Computed values

Li₂SiO₃ in Cmc2₁ was studied in GGA-PBEsol, where its lattice constant a equals 9.391 Å, its lattice constant b equals 5.383 Å, its lattice constant c equals 4.666 Å, its density equals 2.534 g/cm³ and its mean distance to the nearest neighbour equals 1.726 Å. As measured, it has a = 9.394, b = 5.404, c = 4.649 Å (298 K, diffraction, on the paper's own axes) and a density of 2.52 g/cm³ (298 K).
Ga3AlO6 in R3 (+1.5% biaxial strain in the (0001) plane) was studied in GGA-PBE, where its lattice constant a equals 5.076 Å, its lattice constant c equals 13.38 Å, its density equals 5.543 g/cm³, its mean distance to the nearest neighbour equals 1.944 Å, its shortest distance from Al to its first shell of neighbours equals 1.915 Å and its longest distance from Al to its first shell of neighbours equals 1.998 Å.
InGa2Sb3 in I-4m2 was studied in GGA-PBEsol, where its lattice constant a equals 4.432 Å, its lattice constant c equals 18.69 Å, its density equals 5.606 g/cm³ and its mean distance to the nearest neighbour equals 2.687 Å.
SnSi₂O₆ in C222 was studied in GGA-PBE, where its lattice constant a equals 5.239 Å, its lattice constant b equals 9.622 Å, its lattice constant c equals 5.913 Å, its density equals 3.018 g/cm³ and its mean distance to the nearest neighbour equals 1.661 Å.
Within GGA-PBEsol, ZrMoO4 in P21 (+4.5% uniaxial strain along [001]) is found to have a lattice constant a of 5.006 Å, a lattice constant b of 4.960 Å, a lattice constant c of 5.462 Å, a density of 6.302 g/cm³, a mean distance to the nearest neighbour of 2.049 Å and a shortest distance from Mo to its first shell of neighbours of 1.994 Å.
B2 RbF was studied in GGA-PBE, where its lattice constant a equals 3.454 Å, its density equals 4.208 g/cm³, its mean distance to the nearest neighbour equals 2.992 Å and its shortest distance from Rb to another atom equals 2.992 Å. Experimentally, RbF (halite type, Fm-3m) has a density of 3.86 g/cm³.
Within PBE+U, EuSmPt₂Ge₂ in Pmmn is found to have a lattice constant a of 4.439 Å, a lattice constant b of 15.05 Å and a lattice constant c of 7.668 Å.
antiperovskite Co₄N was studied in GGA-PBE, where its lattice constant a equals 3.732 Å, its density equals 7.978 g/cm³, its mean distance to the nearest neighbour equals 2.021 Å, its shortest distance from N to its first shell of neighbours equals 1.866 Å and its longest distance from N to its first shell of neighbours equals 1.866 Å. As measured, it has a = 3.738 Å.
MnCoNi₆ in R3̄m (at 16 GPa) was studied in GGA-PBEsol, where its lattice constant a equals 3.841 Å, its lattice constant c equals 18.81 Å, its density equals 9.661 g/cm³, its mean distance to the nearest neighbour equals 2.340 Å, its shortest distance from Mn to its first shell of neighbours equals 2.354 Å and its longest distance from Mn to its first shell of neighbours equals 2.356 Å.
TaSnSe₄ in P3̄m1 (+3% equibiaxial strain in (0001)) was studied in PBE+D3(BJ), where its lattice constant a equals 3.757 Å, its lattice constant c equals 11.91 Å, its density equals 7.018 g/cm³, its mean distance to the nearest neighbour equals 2.681 Å, its shortest distance from Se to its first shell of neighbours equals 2.655 Å and its longest distance from Se to its first shell of neighbours equals 2.708 Å.
Within rev-vdW-DF2, Sn2Ge2SeS2Te in Pm (-1.6% uniaxial strain along [001]) is found to have a lattice constant a of 4.692 Å, a lattice constant b of 3.990 Å, a lattice constant c of 10.98 Å, a density of 5.277 g/cm³, a mean distance to the nearest neighbour of 2.591 Å and a shortest distance from Te to its first shell of neighbours of 2.900 Å.
Within GGA-PBEsol, Ti6Ni16Ge7 in Fm-3m is found to have a lattice constant a of 11.26 Å, a density of 8.081 g/cm³, a mean distance to the nearest neighbour of 2.376 Å, a shortest distance from Ti to its first shell of neighbours of 2.664 Å and a longest distance from Ti to its first shell of neighbours of 3.362 Å. In the lab, it shows a = 11.47 Å (Mg6Cu16Si7 type).
Y₂Fe₁₂P₇ in P3̄ was studied in GGA-PBE, where its lattice constant a equals 9.026 Å and its lattice constant c equals 3.606 Å.
TaMo₃S₆Se₂ in Pm (-2% equibiaxial strain in (001)) was studied in PBE+D3(BJ), where its lattice constant a equals 5.463 Å, its lattice constant b equals 3.155 Å, its lattice constant c equals 12.30 Å, its density equals 6.417 g/cm³, its mean distance to the nearest neighbour equals 2.420 Å and its shortest distance from S to its first shell of neighbours equals 2.390 Å.
AgBi₂S₃Br in P2₁/m ([100] axis strained uniaxially by -2.4%) was studied in GGA-PBEsol, where its lattice constant a equals 7.521 Å, its lattice constant b equals 4.010 Å, its lattice constant c equals 10.95 Å, its density equals 7.205 g/cm³, its mean distance to the nearest neighbour equals 2.729 Å and its shortest distance from Bi to its first shell of neighbours equals 2.600 Å.
Within r2SCAN meta-GGA, ordered InTe₀.₅S₀.₅ in Ima2 (at 1 GPa) is found to have a lattice constant a of 6.804 Å, a lattice constant b of 8.225 Å, a lattice constant c of 8.213 Å, a density of 5.626 g/cm³, a mean distance to the nearest neighbour of 2.801 Å and a shortest distance from Te to its first shell of neighbours of 2.816 Å.
LaNi₃ in R3̄m (+0.5% equibiaxial strain in (0001)) was studied in GGA-PBEsol, where its lattice constant a equals 4.991 Å, its lattice constant c equals 24.52 Å, its density equals 8.896 g/cm³, its mean distance to the nearest neighbour equals 2.554 Å, its shortest distance from La to its first shell of neighbours equals 2.866 Å and its longest distance from La to its first shell of neighbours equals 3.393 Å. When unstrained LaNi3 (R-3m) is measured, a = 5.086, c = 25.01 Å (diffraction).
Mg₂Zn₅O₇ in R3m was studied in GGA-PBE, where its lattice constant a equals 3.272 Å, its lattice constant c equals 55.87 Å, its density equals 4.690 g/cm³ and its mean distance to the nearest neighbour equals 1.997 Å.
beta-Nb₂N (+1.2% equibiaxial strain in (0001)) was studied in GGA-PBEsol, where its lattice constant a equals 5.326 Å, its lattice constant c equals 4.899 Å, its density equals 8.271 g/cm³, its mean distance to the nearest neighbour equals 2.156 Å, its shortest distance from N to its first shell of neighbours equals 2.155 Å and its longest distance from N to its first shell of neighbours equals 2.159 Å. When unstrained Nb2N (P-31m) is measured, a = 5.267, c = 4.987 Å. When unstrained Nb2N (hexagonal close-packed, P63/mmc) is measured, the density is 8.08 g/cm³ (pycnometry).
Within GGA-PBEsol, KTiSe₂ in R3m (-4.5% equibiaxial strain in (0001)) is found to have a lattice constant a of 3.566 Å, a lattice constant c of 23.53 Å, a density of 4.708 g/cm³, a mean distance to the nearest neighbour of 2.707 Å, a shortest distance from Se to its first shell of neighbours of 2.565 Å and a longest distance from Se to its first shell of neighbours of 2.570 Å.
Within PBE+D3(BJ), ordered W₀.₅Mo₀.₅S₂ in P6̄m2 (at 1.5 GPa) is found to have a lattice constant a of 3.138 Å, a lattice constant c of 11.88 Å, a density of 6.687 g/cm³, a mean distance to the nearest neighbour of 2.399 Å, a shortest distance from W to its first shell of neighbours of 2.403 Å and a longest distance from W to its first shell of neighbours of 2.403 Å.
InGaO₃ in R3̄ ([11̄00] axis strained uniaxially by +0.5%) was studied in GGA-PBEsol, where its lattice constant a equals 5.259 Å, its lattice constant c equals 14.10 Å, its density equals 6.888 g/cm³, its mean distance to the nearest neighbour equals 1.988 Å, its shortest distance from In to its first shell of neighbours equals 2.109 Å and its longest distance from In to its first shell of neighbours equals 2.283 Å.
C15 ErAl₂ was studied in GGA-PBEsol, where its lattice constant a equals 7.792 Å, its density equals 6.212 g/cm³ and its mean distance to the nearest neighbour equals 2.913 Å. In the lab, it shows a = 7.795 Å (powder) and a density of 6.203 g/cm³ (X-ray density).
Sc6HgAlC2 in P4/mmm was studied in GGA-PBEsol, where its lattice constant a equals 4.461 Å, its lattice constant c equals 8.990 Å, its density equals 4.839 g/cm³, its mean distance to the nearest neighbour equals 2.419 Å, its shortest distance from Hg to its first shell of neighbours equals 3.154 Å and its longest distance from Hg to its first shell of neighbours equals 3.180 Å.
Within r2SCAN+rVV10, TaReS₄ in P6̄m2 (at 6 GPa) is found to have a lattice constant a of 3.228 Å, a lattice constant c of 11.36 Å, a density of 8.027 g/cm³, a mean distance to the nearest neighbour of 2.409 Å and a mean distance from the Ta site to its 6 nearest neighbours of 2.438 Å.
Within PBE+D3(BJ), rhombohedral Sb₂Se₃ in R3̄m is found to have a lattice constant a of 4.026 Å, a lattice constant c of 28.12 Å, a density of 6.065 g/cm³ and a mean distance to the nearest neighbour of 2.836 Å. When Sb2Se3 (Pnma) is measured, the density is 5.848 g/cm³. When Sb2Se3 (R-3m) is measured, a = 4.02 Å (film, 15 nm, RHEED).
Na3LiS4 in P3m1 (-2% biaxial strain in the (0001) plane) was studied in GGA-PBEsol, where its lattice constant a equals 4.258 Å, its lattice constant c equals 20.08 Å, its density equals 2.151 g/cm³, its mean distance to the nearest neighbour equals 2.465 Å, its shortest distance from Na to its first shell of neighbours equals 2.686 Å and its longest distance from Na to its first shell of neighbours equals 2.875 Å.
paraelectric hexagonal YGaO₃ (at 3 GPa) was studied in GGA-PBEsol, where its lattice constant a equals 3.491 Å, its lattice constant c equals 11.42 Å, its density equals 5.694 g/cm³, its mean distance to the nearest neighbour equals 1.974 Å and its mean distance from the Y site to its 6 nearest neighbours equals 2.243 Å.
Within GGA-PBEsol, KLaHf₂O₆ in P4/mmm is found to have a lattice constant a of 4.064 Å, a lattice constant c of 8.221 Å, a density of 7.717 g/cm³, a mean distance to the nearest neighbour of 2.197 Å, a shortest distance from Hf to its first shell of neighbours of 2.036 Å and a longest distance from Hf to its first shell of neighbours of 2.074 Å.
A nanosheet of NbWReS₆ was studied in GGA-PBE, where its lattice constant a equals 3.206 Å, its lattice constant b equals 16.65 Å, its mean distance to the nearest neighbour equals 2.413 Å and its height between the outermost atoms equals 3.208 Å.
Within GGA-PBE, omega-phase Ti is found to have a lattice constant a of 4.581 Å, a lattice constant c of 2.832 Å, a density of 4.634 g/cm³ and a mean distance to the nearest neighbour of 2.707 Å. Experimentally, Ti (P6/mmm) has a = 4.625, c = 2.813 Å (ω, hexagonal, 298 K). Experimentally, Ti (P63/mmc) has a density of 4.5 g/cm³ (298 K).
MoReS₂Te₂ in Imm2 (+1.2% equibiaxial strain in (001)) was studied in r2SCAN meta-GGA, where its lattice constant a equals 7.108 Å, its lattice constant b equals 7.435 Å, its lattice constant c equals 10.17 Å, its density equals 7.433 g/cm³, its mean distance to the nearest neighbour equals 2.497 Å and its shortest distance from Re to its first shell of neighbours equals 2.343 Å.